DFT results

DFT-PBEsol predicts that the (010) surface of Ta11Nb (space group Cmmm) (7.0 Å film) has a density of states within about 0.2 eV of the Fermi level of 1.353 states/eV per atom. DFT (LDA) gives the (11-20) surface of GeS (space group R3m) (11.3 Å film) an electron affinity of 4.2 eV. When GeS (Pnma) is measured, the electron affinity is 4.11 eV (photoemission ionisation energy minus band gap). MACE-MPA-0 (machine-learned potential) gives the (110) surface of RuNi4Ga5 (space group P4/mmm) (6.2 Å film) a surface energy of 1.1 J/m2. mBEEF predicts that the Au_Bi defect (3-fold site) in laitakarite (Bi4Se3) (substituted fraction x = 1/16) (remark: doubtful: it includes the strain energy of another functional's geometry) has a substitution energy of 0.5 eV. DFT (r2SCAN) predicts that In3GaSb2As2 (space group #38) has a volume of 32 Å³/atom. rVV10 predicts that the V_Zr^{0} defect in zirconium(IV) iodide (ZrI4) (space group #15) (Zr-rich environment, 40 atoms per supercell) has a defect formation energy of 5.5 eV. PET-OMAD-S (machine-learned potential) predicts that a (100)-oriented Ga4AlPSb4 surface (space group #44) (4.2 Å thick film) has a surface energy of 0.5 J/m2. DFT (LDA) gives a nanosheet of PoHgSe2 (space group #12) (number of layers: 4) an ionization energy of 5.2 eV. DFT (r2SCAN) gives the I_Se defect (next to 3 Cd and 1 Hg) in Cd4Hg3S5Se2 (space group #8) (substituted fraction x = 1/6) a substitution energy of 0.5 eV. DFT-PBEsol predicts that Fe substituting for Co in YCo2SiP (space group I4mm) (1 in 10) has a substitution energy of 0.1 eV. rVV10 gives In2SeS (space group #186) a shear modulus (Hill average) of 14.65 GPa, a Young's modulus (Hill average) of 37.77 GPa, an elastic constant C11 of 64.83 GPa, an elastic constant C12 of 23.25 GPa and an elastic constant C13 of 15.78 GPa. DFT (r2SCAN) gives the Ti-Mo-Ag-Al compound TiMoAg3Al3 (space group #47) a density of states within about 0.4 eV of the Fermi level of 0.654 states/eV per atom. DFT (r2SCAN) gives EuIr2 (space group Fd-3m) a density of states within about 0.4 eV of the Fermi level of 2.261 states/eV per atom, a spin polarisation near the Fermi level of 78.20 % and a largest spin moment on one atom of 6.395 μB. WC gives the (10-10) surface of CaAg2In (space group P63/mmc) (8.2 Å film) (remark: doubtful: it includes the strain energy of another functional's geometry) a surface energy of 1.1 J/m2. DFT-PBEsol gives the Mn-Cr-Pt compound MnCr3Pt12 (space group #229) a transverse speed of sound in a polycrystal of 2.389 km/s and an elastic Debye temperature of 327.3 K. SevenNet-0 (machine-learned potential) gives RbLiSnCl6 (space group P312) (remark: without LO-TO splitting) a top optical phonon of 294 cm-1. DFT-PBEsol gives the Si_Ga defect in Mo2GaC MAX phase (substituted fraction x = 1/8) a substitution energy of -0.1 eV. hybrid DFT (HSE06) gives Rh3Ga2S2 (space group R-3m) a volume of 16 Å³/atom. vdW-DF3-opt2 gives A15 niobium-three-tin (space group #223) a density of states within about 0.4 eV of the Fermi level of 1.156 states/eV per atom. HSE06+D3(BJ) gives the As_Te defect (site 1 of 2) in Zr3SSe3Te2 (space group #156) (substituted fraction x = 1/8) a density of states within about 0.4 eV of the Fermi level of 0.137 states/eV per atom. OFR2 gives the Pd-Ag-Bi compound Pd6AgBi (space group #123) a density of states within about 0.4 eV of the Fermi level of 0.779 states/eV per atom. HSE06+D3(BJ) gives Ba substituting for Ta (site 2 of 2) in 6R-TaSe2 (space group R3m) (1 in 8) a substitution energy of 3.0 eV. N12 predicts that barium indium oxide (Ba4In2O) (space group #11) has a density of states within about 0.4 eV of the Fermi level of 0.824 states/eV per atom. DFT (LDA) gives a (11-20)-oriented InGaNAs surface (space group #160) (9.3 Å thick film) (remark: doubtful: it includes the strain energy of another functional's geometry) a surface energy of 0.4 J/m2. optB88-vdW predicts that the Na_Sr defect in Sr3Al3Ge2SbO14 (space group #150) (substituted fraction x = 1/6) has a net spin moment of the cell of 0.998 μB and a largest spin moment on one atom of 0.101 μB. r²SCAN+SOC gives the V_Si^{0} defect (site 2 of 3) in strontium platinum gold silicide (Sr2Pt3AuSi4) (space group #115) (40-atom supercell, elemental reference states) (remark: doubtful: it includes the strain energy of another functional's geometry) a defect formation energy of 1.5 eV. r²SCAN+rVV10 predicts that the Zr_Se^{0} defect (next to 3 Li and 3 Mn) in lithium zirconium manganese selenide (LiZrMn2Se6) (space group #164) (30-site supercell) has a density of states within about 0.4 eV of the Fermi level of 0.348 states/eV per atom, a spin polarisation near the Fermi level of 53.03 %, a net spin moment of the cell of 21.16 μB and a largest spin moment on one atom of 3.847 μB. HSE03 gives the (110) surface plane of Y-Sc-Ag compound Y3ScAg2 (space group #123) (10.0 Å thick film) a calculated band gap of 0.0 eV. hybrid DFT (HSE06) predicts that the (100) surface plane of Zr-Ni-Sn compound Zr2Ni2Sn (space group #136) (10.5 Å thick film) has a calculated band gap of 0.0 eV. HSE12s gives the (001) surface of BaH4O2Br2 (space group C2/c) (11.4 Å film) a calculated smallest direct gap of 5.660 eV. r²SCAN+rVV10 predicts that Zr4CuNi (space group I422) has a calculated band gap of 0.0 eV. DFT-PBEsol gives Ag2ZnSiS2Se2 (space group #1) a volume of 22 Å³/atom.